Simulation summary

| crystal | space group | case | expt. | theory | remark | result |
|---|---|---|---|---|---|---|
| VIr2 | I41/amd | (101) surface, 11.2 Å film | - | vdW-DF2 | - | magnetic moment per atom 0.01 μ_B/atom |
| Sc3TiFe8 | R3m, No. 160 | neutral Fe vacancy defect (VFe) (site 4 of 4), 36-atom cell, from the pure elements | - | PET-OMat-S (machine-learned potential) | - | formation enthalpy 2.55 eV |
| La2ZnIrO6 | P21/c | - | ordered moment = 0.87 μB (monoclinic double perovskite, for Ir, 1.8 K, neutron powder diffraction) | DFT-PBEsol | - | mean density of states in a window of roughly ±0.4 eV centred on EF 0.528 states/eV per atom; spin polarization near EF -30.49 %; largest atomic spin magnetic moment 0.437 μB |
| Zr4C3P | R-3m | (11-20) surface, 8.4 Å film | - | r²SCAN+SOC | - | WF 3.69 eV |
| RhNiCu2(100) | I-4m2, No. 119 | 3.6 Å film | - | DFT-r2SCAN | - | mean density of states in a window of roughly ±0.2 eV centred on EF 0.790 states/eV per atom; spin polarization near EF -49.59 %; largest atomic spin magnetic moment 0.820 μB |
| SnS2 | R-3m, No. 166 | substitutional Zr on the Sn site (ZrSn) (site 1 of 2), 1 in 12 | SnS2 (P-3m1): band gap = 2.1 eV (n-type) | GAM | - | theoretical largest energy gap near the Fermi level 0.983 eV; theoretical E_LUMO − E_HOMO 0.983 eV |
| Y2Sc2AlN5 | C2/m | - | - | DFT (LDA) | doubtful: it includes the strain energy of another functional's geometry | enthalpy of formation -1.93 eV per atom |
| SiGeO4 | Cmmm, No. 65 | neutral Ge vacancy defect (VGe), 24-atom cell | - | DFT-r2SCAN | - | total spin magnetic moment of the cell 3.975 μB; largest atomic spin magnetic moment 0.584 μB |